According to r2SCAN meta-GGA, Zr2CoSi2 in C2/m, monoclinic (+0.8% uniaxial deformation along [010]) has a lowest optical-branch frequency at the BZ center (negative for an imaginary mode) of 126.0 cm⁻¹.
According to CAM-B3LYP, K2MgTe2 in Ibam, orthorhombic (in the unit cell of K2CdTe2) has a theoretical energy band gap of 5.68 eV.
At the r2SCAN meta-GGA level, Al5C3N in P63mc, hexagonal (-0.5% uniaxial deformation along [11-20]) shows an atomic volume of 11.3 Å³/atom. When unstrained Al5C3N (P63mc) is measured, the volume is 11.22 Å³/atom (diffraction).
According to DFT (PBEsol), Sn5C3Ge2 in I-4m2, tetragonal has a lowest optical-branch frequency at the BZ center (negative for an imaginary mode) of 33.34 cm⁻¹.
According to HSE06 hybrid DFT, BaScGeF in P4/nmm (remark: doubtful) has a conduction-band effective mass of 1.18 m0.
At the HSE06 hybrid DFT level, Ba2CrTeO6 in Fm-3m, cubic shows a formation energy of -2.11 eV/atom.
According to r2SCAN meta-GGA, PtPdIn in C2/m has an electronic DOS in a window of about ±0.2 eV centered on the Fermi energy of 0.303 states/eV per atom.
According to DFT (PBEsol), MgZn3Te4 in P-43m (+3% biaxial strain in the (110) plane, other dimensions held) has an E_strain of 16.48 meV atom⁻¹ and an average in-plane normal stress (+ tensile, − compressive) of 2.824 GPa.
At the DFT-LDA level, SnC2N2Se2 in P-1, triclinic shows an orientationally averaged effective hole mass (harmonic average) of 0.663 m0.
According to HSE12s, MgPb2I6 in C2/m, monoclinic (-3% uniaxial deformation along [010]) has a theoretical E_g (direct) of 3.283 eV.
According to AM05, zinc blende InN has an atomic volume of 16.0 Å³/atom. In the lab, InN (P63mc) shows a volume of 15.39 Å³/atom (diffraction).
According to HSE06 hybrid DFT, Mg4Zn3Ga in P4/mmm, tetragonal has a theoretical energy band gap of 0.00 eV.
At the DFT-LDA level, Ti3GeO8 in P-4m2 shows a theoretical E_g (direct) of 2.199 eV.
According to r2SCAN meta-GGA, GeSiC2 in P-4m2, tetragonal (+2% (001) biaxial strain) has an atomic volume of 11.4 Å³/atom.
According to PET-OMat-S (machine-learned potential), CaRu2SiP in I4mm, tetragonal has an elastic stiffness constant C44 of 68.42 GPa, a ν_VRH of 0.236, a polycrystalline longitudinal sound velocity of 6.013 km s⁻¹, a polycrystalline transverse sound velocity of 3.536 km s⁻¹ and an elastic-constant Debye temperature T_D of 457.8 K.
At the DFT (PBEsol) level, ZnHg4SSeTe3 in Cm, monoclinic (in the unit cell of CdHg4SSeTe3) (remark: without LO-TO splitting) shows a highest optical phonon frequency at Γ of 222 cm⁻¹.
At the r2SCAN meta-GGA level, Ga4Sb3P in P-43m (-4.5% uniaxial strain along [111], other dimensions held) (remark: without LO-TO splitting) shows a highest optical phonon frequency at Γ of 343 cm⁻¹.
According to DFT-LDA, TiNiSi4 in P4/mmm, tetragonal has an electronic DOS in a window of about ±0.2 eV centered on the Fermi energy of 0.369 states/eV per atom.
At the r2SCAN meta-GGA level, Rh2PdAuNi4Ge4 in I4mm, tetragonal ((001) in-plane biaxial strain of +1.6%, no out-of-plane cell relaxation) shows a lowest optical-branch frequency at the BZ center (negative for an imaginary mode) of 58.11 cm⁻¹.
According to PBEsol+SOC, Y2TiIn2 in Immm, orthorhombic has a theoretical energy band gap of 0.00 eV.
According to SG4, MgGa2O4 in Cmcm (remark: without LO-TO splitting) has a highest optical phonon frequency at Γ of 695 cm⁻¹. Experimentally, MgGa2O4 (alloy, Fd-3m) has a highest zone-centre phonon of 752.2 cm⁻¹ (Raman).
At the DFT-LDA level, CaLaS2 in P4/mmm, tetragonal shows an elastic stiffness constant C13 of 23.58 GPa, an elastic stiffness constant C33 of 196.6 GPa, an elastic stiffness constant C44 of 29.16 GPa, a ν_VRH of 0.266, a polycrystalline longitudinal sound velocity of 5.707 km s⁻¹ and a polycrystalline transverse sound velocity of 3.222 km s⁻¹.
According to SCAN+rVV10, NiS in Fm-3m, cubic has a formation energy of -0.37 eV/atom. As measured, NiS (phase not stated) has a formation enthalpy of -20.4 kcal/mol (298 K).
At the r2SCAN meta-GGA level, Ag2In2SSe3 in C2, monoclinic shows an atomic volume of 27.1 Å³/atom.